Simulation summary

Ta6NbMo5 [Immm, #71] | DFT-PBEsol | bulk modulus: 236 GPa
Ca2In [P-62m, #189] | DFT-HSE06 | bulk modulus: 29 GPa
LaAsS4 [I41/a, #88] | SevenNet-0 (machine-learned potential) | bulk modulus: 58 GPa
Cd6S3SeTe2 [Cm, #8] | Stillinger-Weber (force field) | bulk modulus: 52 GPa
Nb8Re [I4/mmm, #139] | MACE-MPA-0 (machine-learned potential) | bulk modulus: 201 GPa
Fr4MgP2 [R-3m] | DFT-r2SCAN | bulk modulus: 12 GPa
HfTiFe4 [P-3m1] | DFT-PBEsol | bulk modulus: 153 GPa
Li2GaAlO4 [Pmn21, #31] | PET-OMat-S (machine-learned potential) | bulk modulus: 94 GPa
SnSi5 [P2/c] | PET-OMat-S (machine-learned potential) | bulk modulus: 75 GPa
Cs5AuO2Se [P4/mmm, #123] | DFT-PBEsol | bulk modulus: 22 GPa
Al4BAs5 [I-4m2, #119] | PET-OMAD-S (machine-learned potential) | bulk modulus: 76 GPa
ScInCr2O8 [P-3m1] | DFT-r2SCAN | bulk modulus: 38 GPa
RhGa2 [Fm-3m, #225] | DFT-PBEsol | bulk modulus: 135 GPa
Ba2WAlO6 [Fm-3m, #225] | DFT-PBEsol | bulk modulus: 181 GPa
BeHgGe2As4 [Aem2] | PET-OMAD-S (machine-learned potential) | bulk modulus: 64 GPa
TaSn3SSe7 [P3m1, #156] | r2SCAN+D3(BJ) | bulk modulus: 36 GPa
SrAu3Ga [P4/nmm] | SevenNet-0 (machine-learned potential) | bulk modulus: 57 GPa
ZrNi7 [P-6m2] | DFT-r2SCAN | bulk modulus: 193 GPa
MgHgSeTe [Pmm2, #25] | DFT-PBEsol | bulk modulus: 43 GPa
PdAu6In [I4/mmm, #139] | PET-OMat-S (machine-learned potential) | bulk modulus: 126 GPa
SrPtAl2 [P21/m, #11] | DFT-PBEsol | bulk modulus: 64 GPa
Nb2Ru5Ni [Pmmm] | PET-OMat-S (machine-learned potential) | bulk modulus: 249 GPa
Ir2CoAl4 [P4/mmm, #123] | MACE-MPA-0 (machine-learned potential) | bulk modulus: 174 GPa
LaCdPS [R-3m, #166] | SevenNet-0 (machine-learned potential) | bulk modulus: 67 GPa
NbP [Pnma, #62] | PET-OMat-S (machine-learned potential) | bulk modulus: 183 GPa [expt.: NbP (I41md): bulk modulus = 207 GPa (synchrotron XRD in a diamond anvil cell)]
V4TaIr5 [P4/mmm, #123] | MACE-MPA-0 (machine-learned potential) | bulk modulus: 264 GPa
Au6InSn [P-6m2, #187] | PET-OMAD-S (machine-learned potential) | bulk modulus: 119 GPa
Nb4W2RuCu [R-3m, #166] | SevenNet-0 (machine-learned potential) | bulk modulus: 202 GPa
Zn2Cd2S2SeTe [Amm2, #38] | Stillinger-Weber (force field) | bulk modulus: 67 GPa
Ta5WMo6 [Immm, #71] | DFT-PBEsol | bulk modulus: 257 GPa
FrAg2CuS2 [C2/m, #12] | GAM | bulk modulus: 11 GPa
Mg2NiCd [Fm-3m, #225] | DFT-HSE06 | bulk modulus: 69 GPa